First-principles data

- monoclinic BiTeS$_4$ (space group No. 5): PET-MAD, harmonic, on a structure that the potential relaxed and DFT didn't wavenumber of the lowest-lying q = 0 optical phonon computed with an ML potential (negative for an unstable mode) 25 cm⁻¹, highest Γ-point phonon frequency without LO-TO splitting (machine-learning potential) 463 cm⁻¹, phonon ω$_{min}$ over cell-doubling q (ML potential, < 0 if imaginary) 7 cm⁻¹, MLIP maximum phonon frequency 468 cm⁻¹
- Cu4Si3O10 (space group I41/amd): r2SCAN+U formation energy -1.98 eV atom⁻¹
- monoclinic ZrMo$_2$O$_7$ (space group No. 14), nonmagnetic calculation: r2SCAN+rVV10 calculated density 5.68 g/cc, cohesive energy per atom 6.32 eV atom⁻¹, density of states at the Fermi level 0.246 per eV per atom
- LiNi2Fe2ScO4(BO3)2 (space group Pbam): r2SCAN+U maximum atomic magnetic moment μ$_{max}$ 3.95 μ_B, J$_s$ 0.00 T, FM stabilisation energy against the most favourable competing order -14.9 meV per magnetic atom
- hexagonal V$_9$Os$_3$Ir$_2$B$_{22}$ (space group No. 187), (10-19)-oriented surface: r²SCAN surface formation energy 2.69 J/m2
- rhombohedral SrCdInBi$_2$ (space group No. 166): r²SCAN bulk modulus K 35 GPa
- orthorhombic CaY$_2$OTe$_3$ (space group No. 44): r2SCAN+rVV10 formation energy -2.15 eV atom⁻¹
- trigonal beryllium aluminate (space group No. 164): r²SCAN average volume per atom 8.2 Å³ per atom; vs experiment: BeAl2O4 (Pnma): volume 8.14 Å³/atom (diffraction)